First-principles data

Task: estimate the DFT-PBEsol result for Y2ZrZn [P4mm].
Answer: volume per atom 24.1 Å^3/atom

Q: What does DFT-PBEsol give for rhombohedral CuScTe₂ [R3m, No. 160]?
A: The volume per atom is 25.5 Å^3/atom.

Q: What does DFT-HSE06 give for trigonal ordered Sn₀.₅Ge₁.₅C [P3m1, No. 156] (at p = 5 GPa)?
A: The volume per atom is 16.2 Å^3/atom.

Task: estimate the r²SCAN+D3(BJ) result for trigonal PtZrHfS₆ [P3m1, No. 156].
Answer: volume per atom 21.2 Å^3/atom

Q: What does rigid-ion Morse (force field) give for trigonal Al₂CaSiGeO₈ [P3, No. 143]?
A: The volume per atom is 12.9 Å^3/atom.

Task: estimate the r²SCAN+D3(BJ) result for orthorhombic CClN [Pmmn, No. 59] (at p = 6 GPa).
Answer: volume per atom 14.8 Å^3/atom
In the lab, CClN (Pmmn) at ambient pressure shows a volume of 21.63 Å³/atom (diffraction).

Q: What does r²SCAN+SOC give for rhombohedral Cu₃Rh₂ [R-3m, No. 166] (+1% (0001) biaxial strain)?
A: The volume per atom is 12.7 Å^3/atom.

Q: What does SOGGA11 give for tetragonal ordered In₀.₇₅Ga₀.₂₅Sb [I-42m, No. 121]?
A: The volume per atom is 34.0 Å^3/atom.

Q: What does DFT-HSE06 give for orthorhombic HfSe₂ [Fddd, No. 70]?
A: The volume per atom is 26.2 Å^3/atom.

Q: What does MACE-MPA-0 (machine-learned potential) give for tetragonal CdMg₅O₆ [P4/mmm, No. 123]?
A: The volume per atom is 10.5 Å^3/atom.

Q: What does SevenNet-l3i5 (machine-learned potential) give for RhPt3 [Pmmm]?
A: The volume per atom is 15.3 Å^3/atom.

Task: estimate the PBEsol+D3(BJ) result for CdCuTeF [P4/nmm].
Answer: volume per atom 16.8 Å^3/atom

Q: What does DFT-r2SCAN give for Sc2MgSi2 [P4/mbm]?
A: The volume per atom is 18.6 Å^3/atom.

Q: What does rMS-RPBEl give for TiTaVC2 [C2]?
A: The volume per atom is 12.1 Å^3/atom.

Task: estimate the HISS result for BaLa2O2 [I4/mmm].
Answer: volume per atom 34.8 Å^3/atom

Task: estimate the MACE-MPA-0 (machine-learned potential) result for orthorhombic InScLaMg [Imm2, No. 44].
Answer: volume per atom 26.7 Å^3/atom

Q: What does PET-OMat-S+D3(BJ) (machine-learned potential) give for orthorhombic TiO₂ [Pnma, No. 62]?
A: The volume per atom is 9.8 Å^3/atom.
As measured, TiO2 (Pnma) has a volume of 11.43 Å³/atom (diffraction).

Q: What does DFT-PBEsol give for TaTiSi [P-62m]?
A: The volume per atom is 15.4 Å^3/atom.

Q: What does r²SCAN+SOC give for Y2SiS [R-3m]?
A: The volume per atom is 23.4 Å^3/atom.

Q: What does DFT (LDA) give for cubic GaAgIrTi [F-43m, No. 216]?
A: The volume per atom is 14.7 Å^3/atom.

Task: estimate the PBEsol+D3(BJ) result for hexagonal SnLiAs [P6₃mc, No. 186].
Answer: volume per atom 20.2 Å^3/atom

Task: estimate the MACE-MPA-0 (machine-learned potential) result for SrHOI [P63mc].
Answer: volume per atom 23.4 Å^3/atom

Q: What does MACE-MPA-0 (machine-learned potential) give for A15 AuV₃ (-2.4% (001) biaxial strain)?
A: The volume per atom is 14.3 Å^3/atom.
In experiments on unstrained AuV3 (Pm-3m), the volume is 15.57 Å³/atom (diffraction).

Q: What does optB86b-vdW give for trigonal Ru₃WTaTi [P3m1, No. 156]?
A: The volume per atom is 15.0 Å^3/atom.